According to PBE+D3(BJ), zinc blende InN (-2% biaxial strain in the (001) plane) (remark: without LO-TO splitting) has an ω_max(Γ) of 474 1/cm. In experiments on InN (F-43m), the highest zone-centre phonon is 457 cm⁻¹ (film, Raman scattering).
According to GGA-PBE, MgSi8Ti11 (P4/m, No. 83) (-1.6% biaxial strain in the (001) plane) has a (001) out-of-plane strain of 1.730 %.
At the GGA-PBEsol level, Ag5InSbSn (Pmm2, No. 25) (+1.5% biaxial strain in the (001) plane) shows a volume per atom of 19.6 Å³/atom.
According to PET-MAD-S 1.6+D3(BJ) (machine-learned potential), ordered Ta0.5Nb0.5Bi (Imm2, No. 44) (remark: without LO-TO splitting) has an ω_max(Γ) of 238 1/cm.
According to GGA-PBE, ordered Sn0.25Si0.75 (R-3m, No. 166) (on the lattice of GeSi3) has a mean NN distance of 2.335 Å and an average distance from the Sn site to its 4 nearest neighbors of 2.470 Å.
At the rigid-ion Morse (force field) level, ordered Mg0.5Zn0.5O (P3m1, No. 156) shows a volume per atom of 11.8 Å³/atom.
At the GGA-PBE level, AgCo2Ta (Fm-3m, No. 225) (remark: doubtful) shows a density of states within about 0.2 eV of the Fermi energy of 0.402 states/eV per atom.
According to PET-OMat-S (machine-learned potential), Cu5La2Ni5 (Amm2, No. 38) has a volume per atom of 14.9 Å³/atom.
At the DFT-LDA level, ordered Zn0.25Cd0.75S0.75Se0.25 (P1, No. 1) (P1 order with 42% unlike pairs) (remark: doubtful: it includes the strain energy of another functional's geometry) shows an E_form of -0.68 eV atom⁻¹.
According to PBE0@PBE, Sn2Ge3S2Te3 (Cm) (-2.4% uniaxial strain along [010], other dimensions held) has a calculated bandgap of 1.08 eV.
At the PBE0@PBE level, InGa5N6 (Cm) (+1% uniaxial strain along [100]) shows a calculated direct gap Eg,dir of 3.039 eV.
According to r2SCAN+rVV10, Ga2SiTe (P3m1, No. 156) has a volume per atom of 25.5 Å³/atom.
According to PW91, BrCd4PTe2 (Pmm2, No. 25) (+1.6% uniaxial strain along [100]) has a volume per atom of 33.9 Å³/atom.
At the GGA-PBE level, CaHgPbSe3 (P-6, No. 174) (remark: without LO-TO splitting) shows an ω_max(Γ) of 208 1/cm.
According to GGA-PBE, beta-P2W has a density of states within about 0.2 eV of the Fermi energy of 0.187 states/eV per atom.
According to DFT-LDA, Bi2Pt2Te5 (P-3m1, No. 164) has a volume per atom of 26.6 Å³/atom.
At the PET-MAD-S 1.6 (machine-learned potential) level, Bi2Li3Sn2 (C2/m, No. 12) (remark: without LO-TO splitting) shows an ω_max(Γ) of 350 1/cm.
According to r2SCAN+D3(BJ), alpha-BeCl2 (Ibam) (+4.5% uniaxial strain along [001]) has a volume per atom of 22.3 Å³/atom. In experiments on unstrained BeCl2 (Ibam), the volume is 22.58 Å³/atom (diffraction).
According to r²SCAN, Al9TaTiW (Fmm2, No. 42) has a calculated bandgap of 0.00 eV.
At the PET-OMAD-S+D3(BJ) (machine-learned potential) level, As3InS3Se3 (R3m) shows a lowest zone-center optical phonon frequency (negative if imaginary) of 24.48 1/cm.
According to GGA-PBEsol, Mg6SSe5 (R3, No. 146) has an average electron effective mass of 0.20 m_0.
According to GGA-PBEsol, Fe2Pt3 (R-3m, No. 166) (no spin) has a density of states within about 0.4 eV of the Fermi energy of 1.469 states/eV per atom.
According to PET-MAD-S 1.6 (machine-learned potential), InGaO3 (Cm) (-0.8% biaxial strain in the (010) plane) has a strain-induced change in total energy of 1.314 meV/atom and a ⟨σ∥⟩ (tension positive) of -2.171 GPa.
According to PET-OMAD-S (machine-learned potential), N7Nb4Ta3 (C2/m, No. 12) has an E_form of -1.16 eV atom⁻¹.
At the GGA-PBEsol level, CuZn4O5 (R3m) shows a D_calc of 5.748 g/cm3, a mean NN distance of 1.960 Å, a lattice parameter a of 3.214 Å, a c-axis lattice parameter of 39.25 Å and an average distance from the Cu site to its 4 nearest neighbors of 1.956 Å.
At the PBE+D3 level, CaGa2P2 (P6_3/mmc, No. 194) (+2.4% biaxial strain in the (0001) plane) (remark: without LO-TO splitting) shows an ω_max(Γ) of 311 1/cm.
According to GGA-PBEsol, GeO3Sn (Pm-3m, No. 221) has a calculated bandgap of 1.72 eV.
At the GGA-PBEsol level, GeSi3Ti3V (Pm, No. 6) (+2% biaxial strain in the (010) plane) shows a volume per atom of 14.4 Å³/atom.
According to GGA-PBE, InCrCN (P4/mmm) (on the lattice of InTiCN) has a mean NN distance of 2.236 Å and an average distance from the Cr site to its 6 nearest neighbors of 2.285 Å.
According to GGA-PBE, ZrO2 (P42/nmc) (-1.5% biaxial strain in the (001) plane) has a lowest zone-center optical phonon frequency (negative if imaginary) of 103.4 1/cm, a mean electronic dielectric constant ε∞ of 5.463, a polarization-averaged long-wavelength refractive index of 2.337 and a signed birefringence (nε − nω) of -0.121. In experiments on ZrO2 (tetragonal, P42/nmc), the refractive index is 2.05 (film, visible region, approximate). In experiments on unstrained ZrO2 (baddeleyite, P21/c), the size of the birefringence is 0.07 (greatest minus least index). In experiments on unstrained ZrO2 (tetragonal, P42/nmc), the electronic permittivity is 4.9 (average over directions).
At the GGA-PBEsol level, B20 CoGe (P2_13, No. 198) shows a compression modulus of 185 GPa.
According to GFN1-xTB (tight binding), C2GeSi2 (R3m, No. 160) (at 3 GPa) has a volume per atom of 13.8 Å³/atom.